Calculated properties

[DFT-LDA] V3Cu (Cmmm), at 20 GPa: volume per atom = 11.2 Å3/atom
[rev-vdW-DF2] ZnHfN2 (P3m1), +1.5% uniaxial strain along [0001]: strain energy Es = 2.699 meV per atom, applied uniaxial stress (σ > 0 for tension) = 4.862 GPa
[HISS] intermetallic BaCu2Bi2 (P4/nmm): volume per atom = 25.7 Å3/atom
[MACE-MPA-0+D3(BJ) (machine-learned potential)] lead tin oxide Pb3SnO6 (R-3), uniaxial strain ε = +1% along [11-20]: volume per atom = 14.7 Å3/atom
[RPA@r2SCAN] Li2GaO2F (P-3m1): E_form = -2.54 eV/atom
[GGA-PBEsol] ordered Mg1.75Zn0.25Sn (P-43m): compression modulus = 45 GPa
[EAM (force field)] intermetallic Pd3Cu (Pmm2): volume per atom = 14.2 Å3/atom
[MS-B86bl] vanadium aluminum oxide VAlO3 (R-3) (remark: doubtful: it includes the strain energy of another functional's geometry): E_form = -2.59 eV/atom
[r²SCAN] ordered Cd0.8Hg0.2S0.2Te0.8 (R3m): calculated bandgap energy = 0.31 eV
[GGA-PBEsol] tin silicide SnSi5 (I-4m2), uniaxial strain ε = +1.2% along [110] (remark: doubtful: the gap is so narrow that the bands may be crossed or inverted): calculated bandgap energy = 0.11 eV
[GGA-PBEsol] Sr2Zn2In2Cd3Ga (C2): compression modulus = 49 GPa
[PBEsol+DMFT] cesium nickel hydride CsNiH (Cmcm), same cell size and shape as FrNiH: calculated bandgap energy = 0.00 eV
[DFT-LDA] ordered Mg0.25Cd0.25Zn0.5S (P-42m), -1% (001) biaxial strain (remark: without LO-TO splitting): ω_max(Γ) = 380 cm-1
[GGA-PBEsol] spinel CdAl2O4 (Fd-3m), +4.5% shear strain between [110] and [001]: minimum optical phonon frequency ω_min at the Γ point (imaginary modes negative) = 136.0 cm-1, relative permittivity εr (electronic contribution, averaged over directions) = 3.782, polarization-averaged long-wavelength refractive index = 1.945
[GGA-PBEsol] intermetallic LaAg2Au2In (Imm2) (remark: doubtful: the cell and its end members may not have kept one structure): mixing enthalpy with respect to F-43m LaAg4In and F-43m LaAu4In = -26.69 meV per atom
[PET-MAD-S 1.6 (machine-learned potential)] scandium antimonide Sc2Sb (P4/nmm): E_form = -0.89 eV/atom
[r²SCAN] ScPdNi4 (F-43m), +3% uniaxial strain along [110]: minimum optical phonon frequency ω_min at the Γ point (imaginary modes negative) = 114.0 cm-1
[SevenNet-l3i5 (machine-learned potential)] barium copper aluminum silicide BaCuAlSi2 (I-4m2): volume per atom = 20.3 Å3/atom
[r²SCAN] Ga7As6N (I-4m2): reciprocal of the direction-averaged inverse hole effective mass = 0.110 m0
[HSE12s+SOC] orthorhombic PtGe, +0.75% (100) biaxial strain: volume per atom = 16.3 Å3/atom; vs expt.: unstrained PtGe (Pnma): volume 16.14 Å³/atom (diffraction)
[SevenNet-0 (machine-learned potential)] In5NP4 (R3m), uniaxial strain ε = +1.5% along [0001] (remark: without LO-TO splitting): ω_max(Γ) = 439 cm-1
[DD-RSH-CAM] ramsdellite-type TiO2, +1.2% (100) biaxial strain: calculated smallest valence-to-conduction band gap at the same k-point = 5.345 eV; vs expt.: unstrained TiO2 (anatase, I41/amd): smallest direct gap 3.5 eV
[GLLB-SC] tetragonal SrHfO3, +1.5% (100) biaxial strain: calculated bandgap energy = 7.03 eV; vs expt.: unstrained SrHfO3 (cubic perovskite, Pm-3m): band gap 6.1 eV
[MACE-MPA-0 (machine-learned potential)] barium strontium indium carbide Ba2SrInC (P4/mmm): E_form = 0.17 eV/atom
[r²SCAN] LuCN2F (Cmcm): mass per unit volume = 6.896 g/cm^3, mean distance to the closest neighbouring atom = 1.619 Å, unit cell dimension a = 3.399 Å, b = 9.060 Å, cell parameter along the c axis = 7.318 Å, average distance from the Lu site to its 9 nearest neighbors = 2.472 Å
[SevenNet-l3i5 (machine-learned potential)] titanium platinum nickel germanide Ti2PtNiGe2 (R3m), uniaxial strain ε = +2% along [0001]: volume per atom = 16.5 Å3/atom
[GGA-PBEsol] Cu2HgGeS2Te2 (C2): volume per atom = 23.4 Å3/atom
[HSE] ordered In0.25Ga0.75P0.75As0.25 (Amm2), uniaxial strain ε = -0.5% along [001]: unit cell dimension a = 3.982 Å, b = 7.976 Å, cell parameter along the c axis = 11.21 Å, mass per unit volume = 4.585 g/cm^3, mean distance to the closest neighbouring atom = 2.395 Å, distance from arsenic to the closest atom in its first coordination shell = 2.467 Å
[GGA-PBEsol] Si5C3Ge2 (I-4m2), -0.8% (001) biaxial strain: volume per atom = 13.7 Å3/atom
[HSE] KCaSb (P63/mmc): calculated bandgap energy = 0.96 eV
[r2SCAN-L] Ga2AlPSb2 (P3m1): DOS within ~0.2 eV of EF = 0.035 states/eV per atom
[GGA-PBEsol] CaSnWO6 (P312) (remark: doubtful): reciprocal of the direction-averaged inverse hole effective mass = 4.000 m0